DFT results

Q: What does DFT-r2SCAN give for CoNiPdSi6 [Imm2]?
A: The D(E) averaged from about 0.2 eV below to about 0.2 eV above E_F is 0.139 states/eV per atom.

Task: estimate the WC result for scandium orthoniobate (ScNbO4) [P-4m2].
Answer: calculated bandgap 1.8 eV
When ScNbO4 (monoclinic wolframite-type, P2/c) is measured, the band gap is 4.8 eV (powder, UV-vis diffuse reflectance).

Q: What does DFT-PBE give for O4PbSn2Zn [I4mm]?
A: The mean atomic volume is 18 Å3/atom.

Q: What does MACE-MPA-0 (machine-learned potential) give for Zn2TiSiO6 [R3]?
A: The lowest optical-branch frequency at the BZ center (negative for an imaginary mode) is 107.2 cm⁻¹.

Task: estimate the DFT-PBEsol result for CsLaS6Ti2 [P-6m2].
Answer: theoretical density 4.398 g/cm3, nearest-neighbor distance averaged over all atoms 2.579 angstrom, a-axis length 6.568 angstrom, lattice parameter c 5.659 angstrom and average nearest-neighbor distance at the 2-coordinate S site 2.405 angstrom

Q: What does DFT-PBE give for NbAl5 [R-3c]?
A: The mean atomic volume is 16 Å3/atom.

Q: What does vdW-DF2 give for FeMnNi3Pd3 [P-4m2]?
A: The ΔE_f is -0.1 eV per atom.

Q: What does MACE-MPA-0+D3(BJ) (machine-learned potential) give for wurtzite GaSb [P63mc] (-0.5% uniaxial strain along [0001])?
A: The strain energy E_s is 0.230 meV per atom and the uniaxial stress (+ tensile, − compressive) is -0.524 GPa.

Task: estimate the PBE+D3(BJ) result for Mo2NbS8W [P-6m2] (1.5 GPa).
Answer: mean atomic volume 17 Å3/atom

Task: estimate the PBE+D4 result for ClFNa6O8Se2 [Fm-3m].
Answer: effective mass of electrons 0.58 m_0

Task: estimate the DFT-PBE result for lithium aluminum diselenide (LiAlSe2) [R3m].
Answer: lowest optical-branch frequency at the BZ center (negative for an imaginary mode) 58.08 cm⁻¹

Task: estimate the r²SCAN+D3(BJ)-ATM+SOC result for CN3Zr4 [Pm-3m] ((001)-plane biaxial strain: -2.4%).
Answer: D(E) averaged from about 0.2 eV below to about 0.2 eV above E_F 0.266 states/eV per atom

Q: What does DFT-r2SCAN give for a sheet of HfS4Sn?
A: The calculated direct gap E_g,dir is 1.377 eV.

Q: What does rev-vdW-DF2 give for MoNbSe8W2 [Pmm2] (+2% [001] uniaxial strain, lateral dimensions fixed)?
A: The nearest-neighbor distance averaged over all atoms is 2.557 angstrom, the shortest Se nearest-neighbour distance is 2.551 angstrom and the maximum distance from Se to its first-shell neighbors is 2.613 angstrom.

Task: estimate the DFT-r2SCAN result for CGeSn2 [P-4m2] ((001)-plane biaxial strain: -1%).
Answer: a-axis length 3.894 angstrom, lattice parameter c 5.709 angstrom, theoretical density 6.178 g/cm3, nearest-neighbor distance averaged over all atoms 2.353 angstrom, shortest C nearest-neighbour distance 2.285 angstrom and maximum distance from C to its first-shell neighbors 2.285 angstrom

Task: estimate the DFT-PBEsol result for C3Hf2Mo [P63mc].
Answer: D(E) averaged from about 0.4 eV below to about 0.4 eV above E_F 0.656 states/eV per atom, electron spin polarization in an energy window around E_F 2.83 % and largest local magnetic moment (spin contribution) 0.150 Bohr magnetons

Task: estimate the DFT-PBE result for As2BaFeHg [F222] (remark: doubtful).
Answer: D(E) averaged from about 0.4 eV below to about 0.4 eV above E_F 0.719 states/eV per atom

Q: What does DFT (LDA) give for C5Ge3Sn3Ti5 [P3m1]?
A: The D(E) averaged from about 0.4 eV below to about 0.4 eV above E_F is 0.557 states/eV per atom.

Task: estimate the PBE+D3(BJ) result for Zn5S4Se [R3m] (-0.75% uniaxial strain along [11-20]).
Answer: effective mass of electrons 0.16 m_0

Q: What does rSCAN give for a sheet of SSeSn (remark: doubtful)?
A: The EA is 5.4 eV.

Q: What does PET-MAD-S 1.6 (machine-learned potential) give for ordered Hf0.375Ti0.625Si [Pm]?
A: The mean atomic volume is 16 Å3/atom.

Q: What does LAK give for willemite-II Si3N4 [I-43d]?
A: The mean atomic volume is 10 Å3/atom.
When Si3N4 (P63/m) is measured, the volume is 10.39 Å³/atom (150 K, diffraction).

Task: estimate the MACE-MPA-0+D3(BJ) (machine-learned potential) result for BiPTe2 [P3m1].
Answer: bulk modulus B 44 GPa

Q: What does PET-OMat-S (machine-learned potential) give for cadmium selenogallate (CdGa2Se4) [P1]?
A: The ΔE_f is -0.6 eV per atom.

Q: What does vdW-DF-C09 give for Ag2CO3 [P21/m] (+3% biaxial strain in the (100) plane)?
A: The strain energy E_s is 8.582 meV per atom and the average of the two in-plane principal stresses (tension taken as positive) is 3.813 GPa.

Q: What does DFT-r2SCAN give for CGe7Pb2Si6 [P3m1] (remark: doubtful: it includes the strain energy of another functional's geometry)?
A: The ΔE_f is 0.3 eV per atom.

Q: What does PW91 give for MoS4Zr [Cmmm] (3 GPa)?
A: The D(E) averaged from about 0.2 eV below to about 0.2 eV above E_F is 0.748 states/eV per atom.

Q: What does GFN1-xTB (tight binding) give for CSi6Sn [R3m]?
A: The bulk modulus B is 97 GPa.

Q: What does DFT-PBE give for AlB2-type vanadium diboride [P6/mmm] ((0001)-plane biaxial strain: -1%)?
A: The lattice strain perpendicular to the (0001) planes is 0.535 %.

Task: estimate the SCAN result for CoLi6O4 [P42/nmc].
Answer: magnetic moment 0.3 Bohr magnetons per atom

Q: What does DFT-r2SCAN give for Li4Co3WO8 [R-3m]?
A: The largest local magnetic moment (spin contribution) is 2.650 Bohr magnetons.

Q: What does DFT-PBE give for Cd5HgS6 [P-3m1] (remark: doubtful: it includes the strain energy of another functional's geometry)?
A: The ΔE_f is -0.4 eV per atom.